Crystal	Symmetry	Functional	Lattice constant a [Å]	expt.
C15 TaV2	Fd-3m	B3LYP	7.131	a = 7.16 Å (diffraction)